Formula	Symmetry	System	Theory	Remark	Result	observed
Ga₂AlAs₂Sb	#156	(112̄0) facet, thickness t = 6.3 Å	PBE	-	EA 4.73 eV	-
Cd₂SeTe	#156	(112̄0) facet, thickness t = 11.3 Å	LAK	doubtful: it includes the strain energy of another functional's geometry	surface energy per unit area 0.27 J m⁻²	-
TaTiSi₂	#65	-	LDA	-	V/N 14.6 Å^3/atom	-
CuZr₂	#12	(110) facet, thickness t = 6.0 Å	PBEsol	-	surface energy per unit area 1.85 J m⁻²	-
SnGeSb₄Te₈	#166	-	optB88-vdW	-	bulk modulus B0 32 GPa	-
AuAgIn	#216	(110) facet, thickness t = 9.0 Å	PBEsol	-	surface energy per unit area 0.81 J m⁻²	-
rhombohedral GeSe	R3m	neutral Ge vacancy, 32-atom cell, Ge-rich	PBE	doubtful: it includes the strain energy of another functional's geometry	formation energy E_f 0.41 eV	-
PtFe	R-3m	(10-10) surface, 3.9 Å film	PBE	-	electronic DOS in a window of about ±0.2 eV centered on the Fermi energy 0.974 states/eV per atom; spin polarization near the Fermi level -54.27 %; highest spin magnetic moment among all atomic sites 3.202 μB	-
TaNb3N4	Pmm2	-	PBEsol	-	calculated electronic gap between occupied and empty levels 0.000 eV	-
WNbTe4	-	neutral Nb-on-Te antisite (next to 2 Nb and 1 W) in a sheet, 36-atom cell, from the pure elements	r²SCAN	-	formation energy E_f 2.35 eV	-
vacancy-ordered double perovskite Cs2TeBr6	Fm-3m	-	PBE+D3(BJ)	-	direction-averaged hole mass mh (harmonic mean) 1.612 m_e	-
NaO3Br	P213	(001) surface, 13.3 Å film	PBEsol	-	calculated direct band gap 4.340 eV	-
ThCr2Si2-type LaCo₂P₂	-	(101) facet, thickness t = 10.6 Å	PBE	doubtful: it includes the strain energy of another functional's geometry	surface energy per unit area 1.42 J m⁻²	-
TaSnS₄	#164	neutral interstitial hydrogen atom, vs. pure elements, 24 atoms/cell	SevenNet-l3i5 (machine-learned potential)	doubtful: it includes the strain energy of another functional's geometry	formation energy E_f 0.78 eV	-
Ca₃CdF₈	#221	-	PBE	-	highest Γ-point phonon frequency of the simulation cell 379.5 cm⁻¹; enthalpy of mixing ΔH_mix from the Fm3̄m end members CaF₂ and CdF₂ 1.139 meV per atom	-
AgGaO₂	#156	-	PBE	doubtful	electronic DOS in a window of about ±0.2 eV centered on the Fermi energy 0.160 states/eV per atom	-
Ni	#139	-	PBE	-	electronic DOS in a window of about ±0.4 eV centered on the Fermi energy 1.553 states/eV per atom; spin polarization near the Fermi level -67.79 %; highest spin magnetic moment among all atomic sites 0.639 μB; free-carrier plasma energy averaged over all directions 6.963 eV; ħω_p,ab 6.960 eV; Drude plasma energy ħω_p along the c axis 6.968 eV	Ni (Fm-3m): ordered moment 0.62 μB (for Ni, neutron scattering), plasma energy 4.9 eV
WMoN₂	#156	neutral tungsten vacancy (site 1 of 2), vs. pure elements, 32 atoms/cell	PET-OMAD-S (machine-learned potential)	-	formation energy E_f -0.11 eV	-
TaNbV₂O₁₀	#6	nitrogen incorporated on the oxygen sublattice (site 10 of 10), dopant: N, 10%	WC	-	calculated electronic gap between occupied and empty levels 0.000 eV	-
CoNi₃Al₄	#123	rhodium incorporated on the cobalt sublattice, 1 out of 4	PBEsol	doubtful	cell spin magnetic moment 0.360 μB	-
Mg₃Au	-	(0001) thin film, with a thickness of about 13 Å	PBEsol	-	electronic DOS in a window of about ±0.2 eV centered on the Fermi energy 0.339 states/eV per atom	-
Li₃Ga₂	#166	(0001) facet, thickness t = 18.4 Å	PBEsol	-	slab thickness between the outermost nuclei 17.10 Å; shortest interatomic distance 2.560 Å	-
beta-Li₂SO₄	#14	-	LDA	doubtful: it includes the strain energy of another functional's geometry	ΔHf -2.19 eV atom⁻¹	formation enthalpy -1436.4 kJ/mol (298.15 K, solution calorimetry)
BN	#187	free-standing 2D crystal, 3 monolayers	rev-vdW-DF2	-	⟨dNN⟩ 1.449 Å; geometric thickness (center to center of the outermost atoms) 6.549 Å; mean spacing of neighbouring layers 3.274 Å	-